DFT results

crystal	symmetry	theory	remark	formation energy per atom [eV per atom]	lab value
FeB-type TiSi	-	r²SCAN-L	-	-0.71	formation enthalpy -39.2 kcal/mol (298 K)
Sr2Co2O5	Ima2	vdW-DF2	-	-2.16	-
alpha-PdSn2	-	revPBE	-	-0.35	formation enthalpy -150 kJ/mol, or -0.518 eV per atom (at 300 K, by direct drop calorimetry)
Rb4Ge(P2S6)2	C2/c	PBE0	-	-0.76	-
rock-salt YbSe	Fm-3m	rVV10	-	-1.91	formation enthalpy -443.9 kJ/mol (298 K, mean of second and third law, EuSe thermal functions used, Knudsen weight loss)
ilmenite FeTiO3	-	HSEsol	-	-2.63	formation enthalpy -1237 kJ/mol, or -2.565 eV/atom (298 K, Kubaschewski's thermochemical tables)
K2Sn2S5	C2/c	LDA	-	-0.81	-
La4Ni3O10	Cmce	PBE+D3	-	-2.42	-
D022 TiAl3	-	OFR2	-	-0.41	formation enthalpy -146.44 kJ/mol (298 K)
CsGdCdSe3	Cmcm	r²SCANh	-	-1.63	-
LiCaAlF6	P-31c	revPBE	-	-3.45	-
Bi2MnTe4	R-3m	revPBE+D3	D3 may have made this false	-0.25	-
Pr2Te4O11	C2/c	B3LYP	-	-1.87	-
La2Zr2O7	Fd-3m	HSE06	-	-3.65	formation enthalpy -4102 kJ/mol (powder, 298 K, high-temperature oxide melt drop solution calorimetry)
Ta4AlC3 MAX phase	-	r²SCAN, corrected for spin-orbit coupling	-	-0.58	-
dolomite CaMg(CO3)2	R-3	r²SCAN+D4	-	-2.37	formation enthalpy -2326.3 kJ/mol, or -2.411 eV/atom (dolomite, 298 K)